First-principles data

Crystal; Symmetry; measured; Functional; Remark; Magnetic moment [μB/atom]
La5Ge3; P63/mcm; -; PBEsol; -; 0.00
inverse spinel NiFe2O4; Imma; NiFe2O4 (inverse spinel, Fd-3m): saturation moment per atom = 0.343 μB (0 K); r²SCAN; -; 0.29
Fe2TiO4; Imma; Fe2TiO4 (spinel, Fd-3m): saturation moment per atom = 0.0514 μB; LDA; -; 0.08
La4FeSb2S10; Pbcm; -; B3LYP; in its own antiferromagnetic order; 0.00
Cu3CdTi4O12; Im-3; -; PBE0; in its own antiferromagnetic order; 0.00
Mn2O3; Pbca; -; PBE+D3; "D3 may have made this false; in its own antiferromagnetic order"; 0.00
CaIrO3; Cmcm; saturation moment per atom = 0.008 μB (polycrystal, 5 K, SQUID magnetometry); MS2; in its own antiferromagnetic order; 0.00
red bronze KMo3O9; C2/m; -; HSE06; -; 0.00